monoclinic CoPt$_{3}$Pd$_{4}$ (space group C2/m, No. 12) by PBEsol+DMFT → largest long-lived d-shell local moment in the paramagnetic state 1.885 μ_B, instantaneous d-shell moment (maximum over sites) 2.013 μ_B
rhombohedral AlInS$_{3}$ (space group R3m, No. 160), on the lattice of AlInSe3 by DFT-r2SCAN → calculated band gap E$_{g}$ 1.80 eV
orthorhombic Ba$_{3}$Mn$_{2}$O$_{5}$ (space group Immm, No. 71) by CHGNet 0.3.0 (machine-learned potential) (remark: doubtful: it relaxed to a cell whose proportions differ from the given one's by over 8%; without LO-TO splitting) → maximum zone-center phonon frequency (no LO-TO splitting) 437 cm⁻¹
orthorhombic Li$_{2}$HgSiSe$_{4}$ (space group Ama2, No. 40) by HISS → calculated band gap E$_{g}$ 2.43 eV
L21 NbCo$_{2}$Al, at 8 GPa by GAM → DOS near E$_{F}$ (about ±0.2 eV) 0.248 states/eV per atom, mean carrier speed at the Fermi energy 3.598 10⁵ m/s, spin polarisation near the Fermi level 94.86 %, largest local magnetic moment (spin contribution) 1.119 μ_B [lab value: NbCo2Al (Fm-3m) at ambient pressure: ordered moment 0.67 μB (for Co)]
hexagonal SrCuGa (space group P6$_{3}$/mmc, No. 194) by DFT-HSE06 → atomic volume 24.7 Å³/atom
Ta2MoSi2C5 (space group P3m1), P3m1 order with 0% unlike pairs by DFT-r2SCAN → DOS near E$_{F}$ (about ±0.4 eV) 0.344 states/eV per atom, relative energy taking the P3m1 atomic ordering with 43% unlike-species pairs as zero -98.37 meV per atom
rhombohedral CuLuTe$_{2}$ (space group R-3m, No. 166) by PET-OMAD-S+D3(BJ) (machine-learned potential) (remark: doubtful: it relaxed to a cell whose proportions differ from the given one's by over 8%) → atomic volume 23.2 Å³/atom
BeCdSeTe (space group P3m1) by GW (G0W0 from r²SCAN) → calculated band gap E$_{g}$ 2.51 eV
In4Ga2N3As3 (space group P3m1) by PET-OMat-S (machine-learned potential) → lowest optical phonon frequency at Γ (imaginary shown as negative) 28.18 cm⁻¹
La3Cu2 (space group I4/mmm) by DFT-r2SCAN → DOS near E$_{F}$ (about ±0.2 eV) 1.075 states/eV per atom
tetragonal SrPdSb$_{3}$ (space group I4mm, No. 107) by PET-OMat-S (machine-learned potential) → elastic modulus C$_{44}$ 11.43 GPa, Poisson's ratio (Hill) 0.394, longitudinal acoustic velocity (polycrystalline average) 3.379 km s⁻¹, polycrystalline shear wave velocity 1.413 km s⁻¹, θ$_{D}$ from elastic constants 157.1 K
monoclinic Pt$_{2}$NiAgCo$_{8}$ (space group P2/m, No. 10), +1% uniaxial strain along [010] by DFT-r2SCAN → magnetization M 1.41 μB/atom
WOBr2I2 (space group P-1), P-1 order with 71% unlike pairs by DFT (LDA) (remark: doubtful: it includes the strain energy of another functional's geometry) → relative energy vs. C2/m ordering 7.821 meV per atom
trigonal VTaSiC$_{3}$ (space group P3m1, No. 156), +1% uniaxial strain along [1-100] by LAK → DOS near E$_{F}$ (about ±0.2 eV) 0.411 states/eV per atom
Co6PdRu (space group Pmm2) by r²SCAN-L → ΔH$_{f}$ 0.14 eV per atom
trigonal TiCo$_{2}$RuSi$_{5}$ (space group P3m1, No. 156) by PET-OMat-S (machine-learned potential) (remark: doubtful: it relaxed to a cell whose proportions differ from the given one's by over 8%) → atomic volume 14.2 Å³/atom
trigonal LaAg$_{3}$Sb$_{2}$ (space group P-3m1, No. 164) by vdW-DF2 → ΔH$_{f}$ -0.32 eV per atom
rhombohedral TiS$_{2}$ (space group R-3m, No. 166), at 4 GPa by r²SCAN+D3(BJ) → DOS near E$_{F}$ (about ±0.2 eV) 0.119 states/eV per atom
Ba5AgZn4 (space group P4/mmm) by DFT-HSE06 (remark: without LO-TO splitting) → maximum zone-center phonon frequency (no LO-TO splitting) 96 cm⁻¹
In5AlP4As2 (space group P3m1) by SevenNet-l3i5 (machine-learned potential) (remark: without LO-TO splitting) → maximum zone-center phonon frequency (no LO-TO splitting) 409 cm⁻¹
cubic LaHg$_{2}$Al (space group Fm-3m, No. 225) by PET-MAD-S 1.6 (machine-learned potential) → K$_{0}$ 70 GPa
rhombohedral HoCsSe$_{2}$ (space group R-3m, No. 166) by HISS → largest local magnetic moment (spin contribution) 4.006 μ_B
rosiaite (PbSb$_{2}$O$_{6}$) by DFT (LDA) → directionally averaged hole effective mass (harmonic mean) 0.661 m0
tetragonal NbV$_{2}$O$_{6}$ (space group P4$_{2}$/mnm, No. 136) by DFT-r2SCAN → atomic volume 10.5 Å³/atom
bcc Pb, +1% uniaxial strain along [001] by DFT (LDA) → DOS near E$_{F}$ (about ±0.2 eV) 0.559 states/eV per atom, mean carrier speed at the Fermi energy 13.75 10⁵ m/s, ΔE vs. the undeformed cell -0.286 meV per atom, σ (uniaxial, tension positive) -0.278 GPa
tetragonal CaPdAgSn$_{2}$ (space group I-4m2, No. 119) by DFT-PBEsol → ΔH$_{f}$ -0.47 eV per atom
triclinic In$_{2}$Ga$_{2}$B$_{4}$AsP$_{7}$ (space group P1, No. 1), P1 order with 25% unlike pairs by DFT-HSE06 → ΔH$_{f}$ -0.15 eV per atom
3C-SiC (space group F-43m, No. 216) by GFN1-xTB (tight binding) → atomic volume 11.3 Å³/atom [lab value: volume 10.35 Å³/atom (diffraction)]
trigonal IrNi$_{3}$Cu$_{2}$ (space group P-3m1, No. 164) by DFT-r2SCAN → magnetization M 0.51 μB/atom
tetragonal YBiO$_{4}$ (space group I4$_{1}$/amd, No. 141), on the lattice of YVO4 by DD-r²SCANH → calculated band gap E$_{g}$ 3.12 eV
cubic CuBC$_{4}$N$_{4}$ (space group P-43m, No. 215), +2% biaxial strain in the (110) plane, other dimensions held by DFT-HSE06 → calculated direct band gap 4.858 eV, ΔE vs. the undeformed cell 4.150 meV per atom, average in-plane normal stress (+ tensile, − compressive) 2.305 GPa